Computed values

Calculations on Sr3ZrFe2O9 (P4/mmm) with r2SCAN yield an E_form of -2.69 eV per atom.

Calculations on Cr2B (Fddd) (+2.4% biaxial strain in the (001) plane) with SevenNet-l3i5 (machine-learned potential) yield an average volume per atom of 9.7 Å³ per atom. In the lab, unstrained Cr2B (I4/mcm) shows a volume of 9.67 Å³/atom (diffraction).

Calculations on RuPt2AgRh4 (R-3m) with r2SCAN yield a magnetic moment per atom of 0.62 μ_B/atom.

Calculations on tetragonal Fe-Co compound FeCo3 (P4/mmm) (on the lattice of FeRu3) with HISS yield an electronic density of states near the Fermi level (within about 0.4 eV) of 0.236 states/eV per atom, a near-EF spin polarization of 26.86 % and a largest atomic spin magnetic moment of 3.705 Bohr magnetons.

Calculations on orthorhombic Ba-Ca-Al compound BaCa2Al (Cmcm) (on the lattice of BaCa2Sn) with r2SCAN yield a mean nearest-neighbor separation of 3.354 Å and a ⟨d⟩ from the Al site to its 6 NNs of 3.237 Å.

With PBEsol, we obtain for SrSn2Se3 (Immm) a calculated electronic band gap of 0.47 eV.

With evGW@r²SCAN, we obtain for monoclinic Mg2PbZnTe4 (magnesium lead zinc telluride) (Cm) a calculated electronic band gap of 1.84 eV.

With r2SCAN, we obtain for orthorhombic LuCu2Si (lutetium copper silicide) (Cmcm) an average volume per atom of 15.5 Å³ per atom.